Simulation summary

crystal & symmetry & system & measured & theory & result \\
\hline
CdIrLi$_{2}$ & F-43m & - & - & rev-vdW-DF2 & mean atomic volume 15.6 Å3/atom \\
fluorite-type lutetium dihydride & - & -2% biaxial strain in the (001) plane & unstrained LuH2 (Fm-3m): volume = 10.62 Å³/atom (diffraction) & PBEsol+D3(BJ) & mean atomic volume 9.6 Å3/atom \\
tantalum diselenide & - & nanosheet & - & r²SCAN & DOS at the Fermi level 0.601 states/eV per atom \\
potassium tungstate & C2/m & at 3 GPa & - & GGA-PBE & electron band mass 0.60 m_0 \\
Sr2Mn6As5 & I4/mmm & - & - & GGA-PBE & largest on-site spin moment 3.410 Bohr magnetons \\
CrKRb$_{2}$F$_{6}$ & Fm-3m & - & - & WC & largest on-site spin moment 2.552 Bohr magnetons \\
berndtite (tin disulfide) & P-3m1 & +1.6% biaxial strain in the (0001) plane, other dimensions held & unstrained SnS2 (CdI2 type, P-3m1): smallest direct gap = 2.88 eV (single crystal, forbidden direct transitions, optical absorption) & PBE0 & calculated direct band gap 2.839 eV \\
platinum digermanide & P6/mmm & - & PtGe2 (Pnnm): band gap = 0 eV (metallic, no gap) & GGA-PBE & calculated electronic band gap 0.00 eV \\
HfReS2Se2 & P-6m2 & on the lattice of MoReS2Se2 & - & PBE+D3(BJ) & density of states within about 0.2 eV of the Fermi energy 0.650 states/eV per atom; spin polarisation in the vicinity of the Fermi level 16.07 %; largest on-site spin moment 0.388 Bohr magnetons \\
TaNb2WC2 & P3m1 & P3m1 order with 30% unlike pairs & - & optB86b-vdW & density of states within about 0.4 eV of the Fermi energy 0.395 states/eV per atom \\
CsRbCd2F6 & Fm-3m & -1% uniaxial strain along [111] & - & GGA-PBE & calculated electronic band gap 3.20 eV \\
GeNBr & - & nanosheet, on the lattice of SnNBr & - & GGA-PBE & mean distance to the closest neighbouring atom 2.305 Å; out-of-plane distance between the outermost atoms 5.471 Å; average distance from the Ge site to its 4 nearest neighbors 2.128 Å \\